First-principles data

Within r²SCAN+rVV10, Sn2S2SeTe (space group P3m1) (P3m1 order with 30% unlike pairs) is found to have a DOS within ~0.4 eV of EF of 0.213 states/eV per atom.
Measurements on unstrained MoN (P63mc) find a volume of 10.01 Å³/atom (diffraction). Within r2SCAN meta-GGA, MoN (space group P63/mmc) (-0.8% biaxial strain in the (0001) plane) is found to have a volume per atom of 9.9 A^3/atom.
kalsilite (KAlSiO₄) (space group P6₃) ((112̄0) biaxial strain, ε = -3%) was studied in PET-OMAD-S (machine-learned potential), where its strain energy Es equals 12.89 meV atom⁻¹ and its average in-plane normal stress (+ tensile, − compressive) equals -4.794 GPa.
HfTiGe2Si2 (space group C2) was studied in DFT (PBEsol), where its DOS within ~0.2 eV of EF equals 0.347 states/eV per atom.